HfSiO4 (space group I41/amd), -0.5% biaxial strain in the (001) plane
functional: PBEsol
atomic volume: 10.7 A^3/atom
experiment: unstrained HfSiO4 (I41/amd): volume = 10.73 Å³/atom (diffraction)

Ti4GaC2O (space group No. 187)
functional: LDA+U
atomic volume: 11.6 A^3/atom

CsTaCl6 (space group No. 12)
functional: PBEsol
atomic volume: 32.5 A^3/atom

rhombohedral KNbO3 (space group No. 160), +1% biaxial strain in the (10-10) plane
functional: PET-OMat-S (machine-learned potential)
atomic volume: 13.8 A^3/atom
experiment: unstrained KNbO3 (P4mm): volume = 12.98 Å³/atom (diffraction)